B3 In2 N5 (Fmm2, orthorhombic)
functional: rev-vdW-DF2
theoretical minimum vertical band gap: 2.519 eV

As2 Pb1 Sn1 (R3m, rhombohedral)
functional: HSE06 hybrid DFT
theoretical minimum vertical band gap: 0.922 eV

lithium metatantalate (LiTaO₃) (Cmcm, orthorhombic)
functional: DFT (PBEsol)
theoretical minimum vertical band gap: 3.719 eV
experiment: LiTaO3 (R3c): smallest direct gap = 4.9 eV (298 K)

SnSiO4 (Cmmm), -0.75% biaxial strain in the (010) plane
functional: PBE0@PBE
theoretical minimum vertical band gap: 4.963 eV

Mg1 O3 Zn2 (P3m1, trigonal), pressure: 4 GPa
functional: GW (G0W0 from PBE)
theoretical minimum vertical band gap: 2.798 eV
experiment: Mg1 O3 Zn2 (alloy, P63mc): band gap = 3.99 eV (film, optical transmission)

1T-HfSe2 (P-3m1), +1.5% shear strain between [11-20] and [0001]
functional: HSE06 hybrid DFT
theoretical minimum vertical band gap: 2.154 eV
experiment: unstrained HfSe2 (1T, P-3m1): smallest direct gap = 2.02 eV (reflectivity)

MgZnSiO4 (I212121), +4.5% shear strain between [010] and [100]
functional: HSE06@PBE
theoretical minimum vertical band gap: 5.379 eV

BiSbGa2Te6, sheet, +1.5% biaxial strain in its plane
functional: DFT (PBE)
theoretical minimum vertical band gap: 0.595 eV

Pb3SSe2 (Immm)
functional: HSE06 hybrid DFT
theoretical minimum vertical band gap: 0.877 eV

Cl8 Hf1 Sn1 (P2, monoclinic)
functional: DFT-LDA
theoretical minimum vertical band gap: 2.248 eV

Al3 As2 P1 (P3m1, trigonal)
functional: revPBE+D3
theoretical minimum vertical band gap: 2.201 eV

La2 O6 Sc1 Y1 (P3̄m1, trigonal)
functional: DFT (PBEsol)
theoretical minimum vertical band gap: 1.974 eV

Bi2 Br2 O1 S1 (P4̄m2, tetragonal)
functional: DFT-LDA
theoretical minimum vertical band gap: 1.465 eV

rock salt sodium iodide, uniaxially strained by -4.5% along [111], zero transverse strain
functional: HSEsol
theoretical minimum vertical band gap: 4.622 eV
experiment: unstrained NaI (rock salt, Fm-3m): band gap = 5.9 eV (mostly low-temperature values)

Al1 In2 O6 Y1 (R3, rhombohedral), under uniaxial strain of +0.8% in the [0001] direction
functional: SCAN
theoretical minimum vertical band gap: 3.014 eV

Zr3TiO8 (P-4m2)
functional: GW (G0W0 from PBE)
theoretical minimum vertical band gap: 3.883 eV

Ca1 Hf1 O6 Sr1 Zr1 (F4̄3m, cubic)
functional: HSE06 hybrid DFT
theoretical minimum vertical band gap: 5.068 eV

strontium gallate (SrGa₂O₄) (Cc, monoclinic)
functional: mBJ
theoretical minimum vertical band gap: 5.180 eV

Al1 Ga1 In1 P3 (P3m1, trigonal)
functional: DFT (PBE)
theoretical minimum vertical band gap: 0.982 eV

hafnium zirconate (HfZrO₄) (Pc, monoclinic), -2.4% (001) biaxial strain
functional: GLLB-SC
theoretical minimum vertical band gap: 7.184 eV

O6 Pb1 Sn1 Ti2 (P4/mmm, tetragonal)
functional: r2SCAN meta-GGA
theoretical minimum vertical band gap: 1.514 eV

Cd1 O8 W2 Zn1 (P2, monoclinic), +3% (100) biaxial strain
functional: HSE06 hybrid DFT
theoretical minimum vertical band gap: 4.305 eV

Ba1 O6 Sr1 Zr2 (P4/mmm, tetragonal)
functional: HSE06@PBE
theoretical minimum vertical band gap: 5.443 eV

Ge1 O5 W1 (I4mm, tetragonal), with the lattice vectors of SnWO₅
functional: DFT (PBE)
theoretical minimum vertical band gap: 0.888 eV

Pb3 Se2 Te1 (Immm, orthorhombic)
functional: HSE06 hybrid DFT
theoretical minimum vertical band gap: 0.885 eV

Ga1 O3 Sc1 (R32, rhombohedral), pressure: 16 GPa
functional: HSEsol
theoretical minimum vertical band gap: 5.875 eV

zinc-blende BP (F-43m)
functional: GW (G0W0 from PBE)
theoretical minimum vertical band gap: 4.275 eV
experiment: BP (F-43m): smallest direct gap = 4.25 eV (film, photo- and electroreflectance)

SnAsSe, sheet
functional: r2SCAN meta-GGA
theoretical minimum vertical band gap: 2.065 eV

beta-NaFeO2-type magnesium silicon nitride
functional: LAK
theoretical minimum vertical band gap: 5.586 eV
experiment: MgSiN2 (Pna21): smallest direct gap = 6.35 eV (film, optical transmittance)

cadmium dichloride (CdCl₂) (R3̄m, rhombohedral), -1.5% (0001) biaxial strain
functional: HSE06 hybrid DFT
theoretical minimum vertical band gap: 4.802 eV
experiment: unstrained CdCl2 (R-3m): band gap = 6.4 eV (single crystal, near-normal-incidence reflectance)

Cd1 Ga1 In1 O4 (R3m, rhombohedral)
functional: DFT (PBE)
theoretical minimum vertical band gap: 0.537 eV

Si11 Sn1 (C2, monoclinic)
functional: DFT (PBE)
theoretical minimum vertical band gap: 0.654 eV